Calculations on Ge3Sn in P-3m1 (+0.8% biaxial strain in the (0001) plane) with SevenNet-l3i5 (machine-learned potential) yield a lowest zone-centre optic mode frequency (negative when imaginary) of 34.26 cm-1. With r2SCAN, we obtain for a two-dimensional crystal of GaTe (gallium telluride) (strained +0.75% along both in-plane axes) a VBM depth below vacuum of 5.48 eV. Calculations on GaAlNAs in P3m1 with PBEsol yield an average volume per atom of 16.1 Å³/atom. Calculations on MgZnO2 in Cmmm (-1.6% biaxial strain in the (001) plane) with PBE yield a lowest zone-centre optic mode frequency (negative when imaginary) of 68.82 cm-1. With PBEsol, we obtain for stishovite (silica) in P4_2/mnm (remark: doubtful) a total energy with respect to the Cmce structure of 54.14 meV atom⁻¹. Calculations on ordered GaP0.25As0.75 in Pmm2 with PET-OMAD-S (machine-learned potential) yield an average volume per atom of 22.0 Å³/atom. Calculations on MoSeTe in P-6m2 with GLLB-SC yield a computed energy gap of 0.65 eV. Calculations on SrNiOS in Pmmm with PBE yield an E_form of -1.18 eV per atom. With LDA, we obtain for GaIn2BN4 in Cm a computed energy gap of 0.44 eV. When Ga0.25Al0.75N (alloy, P63mc) is measured, the band gap is 5.2 eV (film, doped, 295 K, photoluminescence). With revPBE, we obtain for ordered Ga0.25Al0.75N in P-43m a computed minimum vertical band gap of 3.193 eV. With revPBE, we obtain for a two-dimensional crystal of PbBr2 (lead bromide) an electron affinity χ of 3.97 eV. Calculations on PtNiGe2 in Pmc2_1 with RPBE (remark: doubtful: it includes the strain energy of another functional's geometry) yield an E_form of -0.21 eV per atom. With GW (G0W0 from PBE), we obtain for BaCaTi2O6 in Pmm2 (uniaxial [010] strain of +4.5%) a computed energy gap of 3.36 eV. Calculations on Sr2NbZrO6 in P4/mmm (at 5 GPa) with PBEsol yield an average volume per atom of 13.1 Å³/atom. With MACE-MPA-0 (machine-learned potential), we obtain for Ba2TaZrO6 in P4/mmm an elastic constant C44 of 64.86 GPa, a Poisson's ratio (Hill) of 0.283, a vL (polycrystal) of 5.944 km/s, a S-wave velocity of the polycrystalline material of 3.270 km/s and an elastic Debye temperature θD of 442.2 K. With PET-OMat-S (machine-learned potential), we obtain for CuNi4AlSe8 in F-43m an average volume per atom of 19.1 Å³/atom. With PBEsol, we obtain for a two-dimensional crystal of Sn2PtS4Se2 (strained +1.6% along both in-plane axes) an electron affinity χ of 4.82 eV. In the lab, BaS (Fm-3m) shows a volume of 32.58 Å³/atom (diffraction). Calculations on NaCl-type barium sulfide with r2SCAN yield an average volume per atom of 33.6 Å³/atom. With AM05, we obtain for In2AlN3 in P3m1 (+1% biaxial strain in the (0001) plane) a computed energy gap of 0.36 eV. Calculations on Mn6SnBi in P-6m2 (-3% biaxial strain in the (11-20) plane) with r2SCAN yield a total magnetic moment per atom of 1.64 Bohr magnetons per atom. With HSE06@PBE, we obtain for Pb3S2Se in P-3m1 a computed energy gap of 0.61 eV. Calculations on ZrNi4Zn in F-43m (+1.6% biaxial strain in (110), no Poisson relaxation) with PBEsol yield an average DOS within approximately ±0.2 eV of the Fermi level of 0.640 states/eV per atom, an E_strain of 7.937 meV atom⁻¹ and a direction-averaged in-plane stress σip (positive for tension) of 6.375 GPa. With GFN1-xTB (tight binding), we obtain for NbWS4 in P-6m2 an average volume per atom of 16.8 Å³/atom. When BaTiO3 (P4mm) is measured, a = 3.989, c = 4.029 Å (tetragonal perovskite type) and the density is 6.01 g/cm³ (tetragonal, single crystal). With PBE, we obtain for tetragonal BaTiO3 in P4mm a unit cell dimension a of 3.996 Å, a lattice parameter c of 4.227 Å, a crystallographic density Dx of 5.735 g/cm3, an average nearest-neighbor distance ⟨dNN⟩ of 2.093 Å and a minimum distance from Ti to any other atom of 1.815 Å. With r2SCAN, we obtain for a sheet of WS2 an electron affinity χ of 4.03 eV. Calculations on NaCdNi2F7 in Imma with r2SCAN yield a max. atomic spin moment ms of 1.760 Bohr magnetons. Calculations on Ge7Si5 in Cm with GFN1-xTB (tight binding) yield an average volume per atom of 23.3 Å³/atom. With PET-MAD-S 1.6 (machine-learned potential), we obtain for Ga2NP in P-4m2 (-3.6% uniaxial strain along [100], other dimensions held) an E_strain of 14.91 meV atom⁻¹ and a uniaxial normal stress (compression negative) of -8.632 GPa. Calculations on GeSi2 in P3m1 with PBE yield an elastic constant C33 of 171.9 GPa and an elastic constant C44 of 52.65 GPa. Calculations on BaSrHfNbO6 in Pmmm with MACE-MPA-0 (machine-learned potential) yield a Hill shear modulus of 78.50 GPa, a modulus of elasticity (Hill average) of 201.7 GPa, a Poisson's ratio (Hill) of 0.285, a vL (polycrystal) of 6.154 km/s, a S-wave velocity of the polycrystalline material of 3.377 km/s and an elastic Debye temperature θD of 461.9 K. Calculations on NdOCl in P4/nmm (+1.5% uniaxial strain along [100]) with MS2 yield a total magnetic moment per atom of 1.00 Bohr magnetons per atom. As measured, HfO2 (P21/c) has a volume of 11.53 Å³/atom (diffraction). Calculations on tetragonal hafnium oxide with BLYP yield an average volume per atom of 11.8 Å³/atom.